Calculated properties

r²SCAN run on CuAsO4 in Cmcm finished: average volume per atom = 10.9 A^3/atom
r²SCAN run on CsCl-type BePd finished: average volume per atom = 11.1 A^3/atom [experiment: volume 11.13 Å³/atom (diffraction)]
r²SCAN run on Ga4RhNi3 in R3 finished: average volume per atom = 12.8 A^3/atom
GGA-PBEsol run on AuBaSb in P6_3/mmc finished: average volume per atom = 30.0 A^3/atom [experiment: volume 30.26 Å³/atom (293 K, diffraction)]
r²SCAN+rVV10 run on HgHf2 in I4/mmm finished: average volume per atom = 21.2 A^3/atom
r²SCAN run on Ni4Zr3Ge2As2 in Immm, non-spin-polarized finished: average volume per atom = 15.0 A^3/atom
r²SCAN run on Ba3RhZn2 in Pnma finished: average volume per atom = 34.3 A^3/atom
r²SCAN run on NaInP2Se6 in Fdd2 finished: average volume per atom = 28.9 A^3/atom
r²SCAN run on Cu2SiSeS2 in Imm2 finished: average volume per atom = 18.5 A^3/atom
HSE run on ZnBeGe2Sb4 in I-42m finished: average volume per atom = 26.8 A^3/atom
r²SCAN+rVV10 run on Au2GaBS4 in I-4 finished: average volume per atom = 18.3 A^3/atom
r²SCAN run on IrFe5 in P-3m1 finished: average volume per atom = 12.4 A^3/atom
r²SCAN run on LiAg2In4 in P4/mmm finished: average volume per atom = 21.6 A^3/atom
r²SCAN run on Ni9Mg2La in R-3m finished: average volume per atom = 13.4 A^3/atom
r²SCAN run on L12 SnPd3 in Pm-3m finished: average volume per atom = 16.1 A^3/atom [experiment: volume 15.61 Å³/atom (diffraction)]
r²SCAN run on WHo3B7 in Cmcm finished: average volume per atom = 11.8 A^3/atom